Calculations on Ta₅Hf₃ in P4/mmm (constrained to the Ta₅Nb₃ lattice) with r²SCAN-L yield a DOS near EF (about ±0.2 eV) of 1.434 states/eV per atom.
Calculations on ScPtNiGa in P63mc with DFT-LDA yield a DOS near EF (about ±0.2 eV) of 0.656 states/eV per atom.
Calculations on Y6FeAs2 in P-62m with HSE yield a DOS near EF (about ±0.2 eV) of 0.611 states/eV per atom, a spin polarisation near the Fermi level of -29.15 % and a largest single-site spin moment (m_max) of 2.836 Bohr magnetons.
Calculations on Ni2RhAl3 in P3m1 with HSE03 yield a DOS near EF (about ±0.2 eV) of 0.371 states/eV per atom.
Calculations on ZnScBi in P4/nmm with HSE yield a DOS near EF (about ±0.2 eV) of 0.252 states/eV per atom.
Calculations on PtTiGeSi in P4mm with r²SCAN yield a DOS near EF (about ±0.2 eV) of 0.684 states/eV per atom, an average vF of 4.181 10⁵ m/s, a shear modulus (VRH average) of 56.27 GPa, an E_Hill of 150.0 GPa, a single-crystal elastic constant C11 of 168.8 GPa and a single-crystal elastic constant C12 of 131.3 GPa.
With rev-vdW-DF2, we obtain for WSe2 in P-3m1 (at 8 GPa) a DOS near EF (about ±0.2 eV) of 0.358 states/eV per atom, an average vF of 4.834 10⁵ m/s and an enthalpy with the P6̄m2 phase taken as zero of 143.5 meV atom⁻¹.
With MVS, we obtain for BaPbAu₂As₂ in P3̄m1 (-0.8% biaxial strain parallel to (112̄0)) a DOS near EF (about ±0.2 eV) of 0.119 states/eV per atom.
Calculations on SrNiPb2 in Cmcm with GGA-PBEsol yield a DOS near EF (about ±0.2 eV) of 0.613 states/eV per atom.
With r²SCAN+rVV10, we obtain for Mo₂WTe₆ in C2/m a DOS near EF (about ±0.2 eV) of 0.525 states/eV per atom.
With GGA-PBEsol, we obtain for V5Si in Cmmm (+2% biaxial strain in the (001) plane, other dimensions held) a DOS near EF (about ±0.2 eV) of 0.973 states/eV per atom, an E_strain of 13.41 meV atom⁻¹ and a mean biaxial stress (tension positive) of 8.431 GPa.
Calculations on TiNb4C4 in I4/m with HSE yield a DOS near EF (about ±0.2 eV) of 0.346 states/eV per atom.
Calculations on RhNi4Al5 in P3m1 (at 2 GPa) with AM05 yield a DOS near EF (about ±0.2 eV) of 0.585 states/eV per atom.
Calculations on CdSnGePAs in P1 with DFT-LDA yield a DOS near EF (about ±0.2 eV) of 0.094 states/eV per atom, a shear modulus (VRH average) of 28.59 GPa, an E_Hill of 74.42 GPa, a ν_VRH of 0.302, a polycrystalline longitudinal elastic wave velocity vl of 4.121 km s⁻¹ and a speed of sound (shear waves, polycrystal) of 2.196 km s⁻¹.
Calculations on RbSiTe2 in I4/mcm with MS1 yield a DOS near EF (about ±0.2 eV) of 0.287 states/eV per atom.
With LDA (VWN), we obtain for NiPtAl₂ in P4/mmm (+3% shear, axes [100] and [001]) a DOS near EF (about ±0.2 eV) of 0.413 states/eV per atom and an average vF of 6.639 10⁵ m/s.
With PBEsol+SOC, we obtain for Ti₂FeRuCo₂Al₂ in P4̄m2 a DOS near EF (about ±0.2 eV) of 0.130 states/eV per atom.
Calculations on SrAgSn in P-6m2 with rMS-RPBEl yield a DOS near EF (about ±0.2 eV) of 0.270 states/eV per atom.
Calculations on Sn₃Si₂ in Imma with SCAN+rVV10 yield a DOS near EF (about ±0.2 eV) of 0.039 states/eV per atom.
Calculations on Sc₄ZrFe₅ in P4/mmm (under 2 GPa) with HSEsol yield a DOS near EF (about ±0.2 eV) of 0.591 states/eV per atom, a spin polarisation near the Fermi level of -26.95 % and a largest single-site spin moment (m_max) of 2.519 Bohr magnetons.
With r²SCAN, we obtain for CoNiAl₂ in Pmma a DOS near EF (about ±0.2 eV) of 0.540 states/eV per atom.
With GGA-PBEsol, we obtain for TaTiN in P4/nmm a DOS near EF (about ±0.2 eV) of 1.022 states/eV per atom, a shear modulus (VRH average) of 81.26 GPa, an E_Hill of 216.2 GPa, a single-crystal elastic constant C11 of 302.4 GPa, a single-crystal elastic constant C12 of 200.2 GPa and a single-crystal elastic constant C13 of 187.1 GPa.
Calculations on V₂Pt₃ in Immm (-3% biaxial strain parallel to (100)) with OFR2 yield a DOS near EF (about ±0.2 eV) of 0.849 states/eV per atom.
Calculations on L21 TaCo₂Al with r²SCAN yield a DOS near EF (about ±0.2 eV) of 0.202 states/eV per atom, an average vF of 4.858 10⁵ m/s, a spin polarisation near the Fermi level of 100 % and a largest single-site spin moment (m_max) of 1.165 Bohr magnetons. In experiments on it, the ordered moment is 0.75 μB (for Co).
Calculations on MnTe in P4/nmm with HSE (remark: not the ground state) yield a DOS near EF (about ±0.2 eV) of 0.425 states/eV per atom, a spin polarisation near the Fermi level of -27.01 % and a largest single-site spin moment (m_max) of 4.037 Bohr magnetons. Experiment gives MnTe (NiAs type, P63/mmc) an ordered moment of 5 μB (for Mn).
With WC, we obtain for ScP in P6̄m2 a DOS near EF (about ±0.2 eV) of 0.149 states/eV per atom.
With HSE, we obtain for InB3N2As2 in Cm (at 3 GPa) a DOS near EF (about ±0.2 eV) of 0.150 states/eV per atom.
Calculations on YbZn₂P₂ in P3̄m1 with GGA-PBEsol (remark: doubtful: the average over energy may be far from the value at the Fermi level itself, and can even change the other way) yield a DOS near EF (about ±0.2 eV) of 1.096 states/eV per atom.
Calculations on AuMnO₂ in R3̄m with BLYP yield a DOS near EF (about ±0.2 eV) of 0.410 states/eV per atom, an average vF of 2.149 10⁵ m/s, a spin polarisation near the Fermi level of 99.33 % and a largest single-site spin moment (m_max) of 3.772 Bohr magnetons.
With SG4, we obtain for Ca₂Au₅Al₂ in P4/mmm (+1% biaxial strain parallel to (100)) (remark: doubtful) a DOS near EF (about ±0.2 eV) of 0.405 states/eV per atom.
With r²SCAN, we obtain for Cs₂NaTiCl₆ in Fm3̄m (under 3 GPa) (remark: doubtful: the average over energy may be far from the value at the Fermi level itself, and can even change the other way) a DOS near EF (about ±0.2 eV) of 0.725 states/eV per atom.
With r²SCAN+SOC, we obtain for BaIrPb in P4/nmm a DOS near EF (about ±0.2 eV) of 0.699 states/eV per atom.